DFT results

| formula | symmetry | system | observed | theory | remark | result |
|---|---|---|---|---|---|---|
| MgHgZn2Se4 | I-42m | - | - | DFT (PBEsol) | - | frequency of the lowest Γ-point optical mode (negative values denote imaginary frequencies) 41.33 cm-1 |
| BSiPN4 | R3 | - | - | DFT (PBEsol) | without LO-TO splitting | top zone-centre optical mode 1372 cm-1 |
| ZrCoNiSi2 | I-4m2 | ε_[001] = -2%, uniaxial | - | AM05 | - | density of states N(E) averaged over approximately E_F ± 0.2 eV 0.726 states/eV per atom; spin polarization near the Fermi level 5.40 %; maximum local spin moment 0.340 μ_B; E_strain 2.877 meV atom⁻¹; longitudinal stress in uniaxial tension (+) or compression (−) -3.627 GPa |
| FrK2TaO4 | I-42m | - | - | DFT-LDA | - | orientationally averaged effective hole mass (harmonic average) 2.204 m₀ |
| Ta2Co | I4/mcm | -3% biaxial strain in the (001) plane | unstrained Ta2Co (I4/mcm): volume = 15.49 Å³/atom (diffraction) | DFT-LDA | - | volume per atom 14.2 Å³ per atom |
| ScMn2Si2 | I4/mmm | - | - | r²SCAN+rVV10 | - | density of states N(E) averaged over approximately E_F ± 0.4 eV 0.527 states/eV per atom; spin polarization near the Fermi level -17.16 %; maximum local spin moment 2.409 μ_B |
| Ba4Zr3PbO12 | Im-3m | ε_[111] = -1.6%, uniaxial | - | HSE06 hybrid DFT | without LO-TO splitting | top zone-centre optical mode 780 cm-1 |
| PdCu3N | Pm-3m | - | - | HSE12s+SOC | - | volume per atom 11.5 Å³ per atom |
| Ba2ZnF6 | P-3m1 | ε_[0001] = -1.5%, uniaxial | - | r2SCAN meta-GGA | - | frequency of the lowest Γ-point optical mode (negative values denote imaginary frequencies) -42.64 cm-1; ⟨ε_∞⟩ 2.579; long-wavelength index of refraction (isotropic average) 1.606; birefringence (n_e − n_o) -0.001 |
| Ge3Si | P3m1 | - | - | r2SCAN meta-GGA | without LO-TO splitting | top zone-centre optical mode 474 cm-1 |
| MnIrPtAu | Pmmm | - | - | DFT-LDA | not the ground state | density of states N(E) averaged over approximately E_F ± 0.2 eV 0.967 states/eV per atom; average band velocity magnitude at E_F 3.265 10⁵ m/s; spin polarization near the Fermi level 40.46 %; maximum local spin moment 3.323 μ_B |
| MoSe3 | P6322 | - | - | HSE06 hybrid DFT | doubtful: the cell's symmetry or starting geometry may have kept it from a lower structure | density of states N(E) averaged over approximately E_F ± 0.2 eV 0.451 states/eV per atom |
| PbSe2 | I4/mcm | +1.5% uniaxial strain along [100], other dimensions held | - | r2SCAN meta-GGA | - | avg. NN distance r_NN 2.656 Å; shortest bond length from Se to its first coordination sphere 2.381 Å; first-shell Se bond distance (max.) 2.381 Å |
| CdPb3S4 | Pm-3m | - | - | BLYP | - | density of states N(E) averaged over approximately E_F ± 0.4 eV 0.168 states/eV per atom; arithmetic mean of the Voigt and Reuss shear moduli 27.13 GPa; aggregate Young's modulus Y (VRH) 68.41 GPa; ν (Hill average) 0.261; longitudinal wave velocity of the polycrystalline aggregate 3.571 km/s; S-wave velocity of the polycrystalline material 2.032 km/s |
| NbVCo2Sb2 | P-4m2 | - | - | MACE-MPA-0 (machine-learned potential) | - | frequency of the lowest Γ-point optical mode (negative values denote imaginary frequencies) 96.75 cm-1 |
| MgBiSbF12 | P1 | (001)-plane biaxial strain: +3%, cell clamped out of plane | - | r²SCAN+rVV10 | - | E_strain 5.000 meV atom⁻¹; ⟨σ_∥⟩ (tension positive) 1.883 GPa |
| Na2InGaSe4 | I-42m | - | - | DFT-LDA | - | frequency of the lowest Γ-point optical mode (negative values denote imaginary frequencies) 47.51 cm-1 |
| ZrZnInAl | Pmmm | - | - | DFT (PBEsol) | - | formation energy from the elements -0.39 eV/atom |
| LaPdAs | P63/mmc | - | - | TM | - | computed band-gap energy 0.00 eV |
| PdAg2Sn4 | R-3m | - | - | r²SCAN+rVV10 | - | formation energy from the elements -0.07 eV/atom |
| Mg4CdTe5 | I-4m2 | - | - | DFT (PBEsol) | - | orientationally averaged effective hole mass (harmonic average) 0.374 m₀; arithmetic mean of the Voigt and Reuss shear moduli 12.11 GPa; aggregate Young's modulus Y (VRH) 32.80 GPa; C11 57.55 GPa; C12 22.99 GPa |
| BaIn2TeSe3 | C2 | ε_biax = -3% in the (100) plane | - | r2SCAN meta-GGA | - | frequency of the lowest Γ-point optical mode (negative values denote imaginary frequencies) 32.03 cm-1; ⟨ε_∞⟩ 6.364; long-wavelength index of refraction (isotropic average) 2.523 |
| TaPd2Ni | P4/mmm | - | - | DFT (PBEsol) | - | density of states N(E) averaged over approximately E_F ± 0.2 eV 1.619 states/eV per atom; average band velocity magnitude at E_F 1.895 10⁵ m/s; spin polarization near the Fermi level 9.12 %; maximum local spin moment 0.117 μ_B |
| Al4BAs5 | R3m | - | - | r2SCAN meta-GGA | - | frequency of the lowest Γ-point optical mode (negative values denote imaginary frequencies) 55.02 cm-1 |
| PrOF | P4/nmm | - | - | PBEsol+SOC | - | maximum local spin moment 1.835 μ_B; magnitude of the largest atomic orbital magnetic moment 1.482 μ_B |
| MgScPdIn | F-43m | - | - | PET-MAD-S 1.6 (machine-learned potential) | - | volume per atom 19.1 Å³ per atom |
| ZnMoN2 | P63/mmc | ε_biax = +0.5% in the (0001) plane | - | r2SCAN meta-GGA | - | computed smallest direct gap 1.714 eV |
| Pt5Zn3 | R-3m | - | - | r²SCAN+D3(BJ) | - | density of states N(E) averaged over approximately E_F ± 0.2 eV 0.406 states/eV per atom |
| Li2CrOF5 | Cm | - | - | TM | doubtful: it includes the strain energy of another functional's geometry | formation energy from the elements -2.56 eV/atom |
| PtNiSe4 | P2/m | - | - | HSE06+D3(BJ) | - | volume per atom 18.0 Å³ per atom |
| YTlSe2 | P63/mmc | - | - | HSE06 hybrid DFT | - | computed band-gap energy 1.80 eV |
| ScTiPd4Al2 | P4/mmm | - | - | HSE06 hybrid DFT | - | bulk modulus B_0 152 GPa |